Simulation summary

r²SCAN gives tetragonal CoCu5Al (I4mm) a density of states within about 0.2 eV of the Fermi energy of 0.362 states/eV per atom, a spin polarisation of the electronic states near the Fermi level of -22.91 % and a maximum atom-resolved spin moment of 1.872 μ_B.
r2SCAN+rVV10 predicts that rhombohedral PbSiC3 (R3m) has a density of states within about 0.2 eV of the Fermi energy of 0.253 states/eV per atom.
LDA+SOC predicts that ZrVMoGa4 (I-4m2) has a density of states within about 0.2 eV of the Fermi energy of 0.546 states/eV per atom.
r2SCAN+D3(BJ) gives 1T-TaS2 (P-3m1) (-1% uniaxial strain along [11-20]) a density of states within about 0.2 eV of the Fermi energy of 0.489 states/eV per atom, an average Fermi velocity of 5.440 10⁵ m/s, a strain energy per atom of 1.007 meV/atom and a uniaxial stress σ (positive in tension) of -1.682 GPa.
AM05 predicts that orthorhombic ZrCoNiZn (F222) has a density of states within about 0.2 eV of the Fermi energy of 0.666 states/eV per atom and an average Fermi velocity of 3.173 10⁵ m/s.
vdW-DF-cx predicts that tetragonal Rh4CuZnGa2 (P4/mmm) has a density of states within about 0.2 eV of the Fermi energy of 0.608 states/eV per atom.
BEEF-vdW gives rhombohedral BC2V6 (R-3) ((0001) biaxial strain, ε = +0.5%) a density of states within about 0.2 eV of the Fermi energy of 0.842 states/eV per atom.
r²SCAN predicts that CoPt7 (Fm-3m) has a density of states within about 0.2 eV of the Fermi energy of 0.999 states/eV per atom, a spin polarisation of the electronic states near the Fermi level of -8.72 % and a maximum atom-resolved spin moment of 2.364 μ_B.
GGA-PBEsol predicts that orthorhombic nickel trialuminide (Pmmm) ((001) biaxial strain, ε = +1.6%) has a density of states within about 0.2 eV of the Fermi energy of 0.408 states/eV per atom, an average Fermi velocity of 7.536 10⁵ m/s and an average in-plane stress (tensile positive) of 1.006 GPa.
HSE12s predicts that ZrTi3Bi2P2 (P3m1) has a density of states within about 0.2 eV of the Fermi energy of 0.277 states/eV per atom.
r2SCAN+rVV10 gives rhombohedral Sc2NiInO6 (R3) a density of states within about 0.2 eV of the Fermi energy of 0.335 states/eV per atom, a spin polarisation of the electronic states near the Fermi level of 100 % and a maximum atom-resolved spin moment of 0.995 μ_B.
r2SCAN+rVV10 predicts that monoclinic TaPt2Se3Te3 (Cm) (at 4 gigapascals) (remark: doubtful: the average over energy may be far from the value at the Fermi level itself, and can even change the other way) has a density of states within about 0.2 eV of the Fermi energy of 0.470 states/eV per atom.
GGA-PBEsol gives tetragonal ordered Ta0.625Nb0.375 (P4/mmm) ((001) biaxial strain, ε = -0.75%) a density of states within about 0.2 eV of the Fermi energy of 1.413 states/eV per atom and an average in-plane stress (tensile positive) of -1.734 GPa.
GGA-PBEsol predicts that cubic MnIr2Ge (Fm-3m) has a density of states within about 0.2 eV of the Fermi energy of 0.584 states/eV per atom, an average Fermi velocity of 3.303 10⁵ m/s, a spin polarisation of the electronic states near the Fermi level of 13.64 % and a maximum atom-resolved spin moment of 3.508 μ_B.
vdW-DF3-opt2 gives tetragonal Ca2Ti2O5 (P4/mmm) (same cell size and shape as Sr2Ti2O5) a density of states within about 0.2 eV of the Fermi energy of 0.431 states/eV per atom.
HSE12 gives trigonal Co3AuAl4 (P3m1) a density of states within about 0.2 eV of the Fermi energy of 0.243 states/eV per atom, a spin polarisation of the electronic states near the Fermi level of 21.52 % and a maximum atom-resolved spin moment of 2.185 μ_B.
GGA-PBEsol predicts that monoclinic Pt2Pd5 (C2/m) ((001) biaxial strain, ε = -1%) has a density of states within about 0.2 eV of the Fermi energy of 1.902 states/eV per atom, a strain energy per atom of 2.204 meV/atom and an average in-plane stress (tensile positive) of -2.451 GPa.
GGA-PBEsol predicts that hexagonal LiYbSn (P-6m2) (same cell size and shape as LiYbPb) has a density of states within about 0.2 eV of the Fermi energy of 0.419 states/eV per atom.
MN12-SX gives tetragonal MoRh (P4/mmm) (-2.4% biaxial strain parallel to (001), zero out-of-plane strain) a density of states within about 0.2 eV of the Fermi energy of 0.353 states/eV per atom and an average Fermi velocity of 10.36 10⁵ m/s.
GGA-PBEsol predicts that trigonal V2Cu (P-3m1) has a density of states within about 0.2 eV of the Fermi energy of 1.240 states/eV per atom.
GGA-PBEsol predicts that monoclinic Au2InBi2 (P2_1/m) (remark: doubtful) has a density of states within about 0.2 eV of the Fermi energy of 0.360 states/eV per atom.
GGA-PBEsol gives rhombohedral MnFe3Si4 (R3) ((0001) biaxial strain, ε = -1.6%) a density of states within about 0.2 eV of the Fermi energy of 0.778 states/eV per atom, a spin polarisation of the electronic states near the Fermi level of -18.86 % and an average in-plane stress (tensile positive) of -8.636 GPa.
GGA-PBEsol predicts that orthorhombic iron monoboride (Pnma) (ferromagnetic) has a density of states within about 0.2 eV of the Fermi energy of 0.801 states/eV per atom, a spin polarisation of the electronic states near the Fermi level of -77.62 % and a maximum atom-resolved spin moment of 1.161 μ_B. In experiments on FeB (Pnma), the ordered moment is 1.1 μB (for Fe, 4 K, magnetisation).
r²SCAN gives monoclinic CuSn2Bi (P2_1/m) (same cell size and shape as AgSn2Bi) a density of states within about 0.2 eV of the Fermi energy of 0.511 states/eV per atom.